{"compound": "quaternary Heusler AlCrVTi", "method": "r2SCAN, at 300 K with vibrations", "volume at 300 K with vibrations by r2SCAN [Å³ per atom]": 15.27}
{"compound": "RhBO3", "space_group": "R-3c", "method": "r2SCAN, at 300 K with vibrations", "volume at 300 K with vibrations by r2SCAN [Å³ per atom]": 9.10}
{"compound": "MgNi2Al", "space_group": "Fm-3m", "method": "r2SCAN, at 300 K with vibrations", "volume at 300 K with vibrations by r2SCAN [Å³ per atom]": 12.73}
{"compound": "GaBeBO4", "space_group": "R-3", "method": "r2SCAN, at 300 K with vibrations", "volume at 300 K with vibrations by r2SCAN [Å³ per atom]": 8.94}
{"compound": "YGeAsO6", "space_group": "P312", "method": "r2SCAN, at 300 K with vibrations", "volume at 300 K with vibrations by r2SCAN [Å³ per atom]": 11.36}
{"compound": "Al2C3N6", "space_group": "R-3c", "method": "r2SCAN, at 300 K with vibrations", "volume at 300 K with vibrations by r2SCAN [Å³ per atom]": 10.75}
{"compound": "rutile hafnium dioxide", "method": "r2SCAN, at 300 K with vibrations", "volume at 300 K with vibrations by r2SCAN [Å³ per atom]": 12.64, "expt.": "HfO2 (P21/c): volume 11.53 Å³/atom (diffraction)"}
{"compound": "Mg2BaSi2O7", "space_group": "Cmcm", "method": "r2SCAN, at 300 K with vibrations", "volume at 300 K with vibrations by r2SCAN [Å³ per atom]": 14.11, "expt.": "Mg2BaSi2O7 (C2/c): volume 13.19 Å³/atom (diffraction)"}